compound; symmetry; case; functional; remark; heat of formation [eV atom⁻¹]; measured
CsCl-type ruthenium monosilicide; Pm-3m; -; LDA; -; -0.70; RuSi (phase not stated): formation enthalpy = -67 kJ/mol (298 K)
Bi6Te6Se2S; -; sheet; PET-OMAD-S (machine-learned potential); -; -0.28; -
rock-salt lanthanum monotelluride; Fm-3m; -; r2SCAN; -; -1.84; formation enthalpy = -279.2 kJ/mol (298 K, Knudsen effusion mass spectrometry)
LaY2NbO7; Cmcm; -; PBE; -; -3.38; -
SnPbFeTaO6; F-43m; -; PBE; "not the ground state; doubtful: it includes the strain energy of another functional's geometry"; -1.64; -
ordered NaTa0.5Nb0.5O3; R3; -; LDA; -; -2.94; -
ordered Hf0.5Ti0.5VO4; Pmmm; -; PBEsol; -; -2.84; -
Cd3F2Br2Cl2; Fmmm; -; PBEsol; -; -1.29; -
ordered Mg0.25Cd0.75O; Pm-3m; -; PBE; -; -1.45; -
ordered InSe0.5S0.5; R3m; -; LDA; doubtful: it includes the strain energy of another functional's geometry; -0.53; -
ordered In0.4Ga0.6As; Imm2; -; MACE-MPA-0 (machine-learned potential); -; -0.29; -
4H-CdI2; P63mc; -; SevenNet-0+D3(BJ) (machine-learned potential); -; -0.90; CdI2 (hexagonal): formation enthalpy = -203.3 kJ/mol (298 K)
NbMoV2S8; Pmmm; -; PBE; -; -0.69; -
MgZn2-type CaLi2; -; -; PBEsol; -; -0.02; formation enthalpy = -8.099 kJ/mol (solution calorimetry in liquid Al)
ordered Hf0.75Ti0.25S2; -; nanosheet; SevenNet-0 (machine-learned potential); -; -1.49; -
ordered Ge0.5Sn0.25Si0.25O2; P1; -; SevenNet-0 (machine-learned potential); -; -1.87; -
ordered Ge0.7Si0.3; Imm2; -; PET-OMat-S (machine-learned potential); -; 0.01; -
ZrV2CN2; P3m1; -; PBE; doubtful: it includes the strain energy of another functional's geometry; -0.94; -
InGaSe2; R3m; sheet, 1 layer; optB88-vdW; doubtful: it includes the strain energy of another functional's geometry; -0.49; -
ordered Mo0.75W0.25SSe; R3m; -; MACE-MPA-0+D3(BJ) (machine-learned potential); -; -0.82; -
ordered Ge0.75Si0.25O2; C2/m; -; SevenNet-l3i5+D3(BJ) (machine-learned potential); -; -1.96; -
Hg2ZnTeS2; Imm2; -; r2SCAN; -; -0.40; -
beta-LiPb; Pm-3m; -; PBEsol; -; -0.31; formation enthalpy = -61.2 kJ/mol (β-brass type, 298 K)
ordered Ga0.8Al0.2Sb0.2As0.8; Cm; -; r2SCAN; -; -0.43; -